Calculated properties

full-Heusler NbFe₂Al | LC-ωPBE | volume 12 Å3/atom
YGaAl3N5 (Imm2), +1.5% biaxial strain in the (100) plane | SevenNet-l3i5 (machine-learned potential) | volume 13 Å3/atom
rutile VO2 (P42/mnm), +1% uniaxial strain along [110] | HSE06 | volume 10 Å3/atom [expt.: unstrained VO2 (P42/mnm): volume 9.77 Å³/atom (diffraction)]
Hg₂Cd₃S₃Te₂ (R3m, No. 160) | r²SCAN | volume 29 Å3/atom
NbMo2Se2Te4 (P3m1) | vdW-DF3-opt1 | volume 25 Å3/atom
GaAl₅PAs₅ (P3m1, No. 156), -2.4% biaxial strain parallel to (0001) | SCAN | volume 22 Å3/atom
orthorhombic CaCl₂ (Pnnm, No. 58) | r²SCAN | volume 28 Å3/atom [expt.: volume 28.09 Å³/atom (diffraction)]
AgHg2GaSe4 (I-42m) | LDA | volume 26 Å3/atom
Lu₃Sc₃TaO₁₂ (R3, No. 146) | HSE03 | volume 12 Å3/atom
Rb₂AgSb (Cmcm, No. 63) | vdW-DF-cx | volume 37 Å3/atom
MoWO₅ (I4mm, No. 107) | HSE06 | volume 17 Å3/atom
ScPdGa (P6̄m2, No. 187) | r²SCAN | volume 17 Å3/atom
AgCuCdGeSe₄ (I4̄, No. 82) | HSE06 | volume 25 Å3/atom
Mg₂Sc₂Ag₃Zn (P4̄m2, No. 115) | SG4 | volume 18 Å3/atom
LaScIn2O6 (R-3), -1.6% uniaxial strain along [11-20] | r²SCAN | volume 15 Å3/atom
Sc₃CoAl₃Ge₂ (P6̄2m, No. 189) | r2SCAN+rVV10 | volume 17 Å3/atom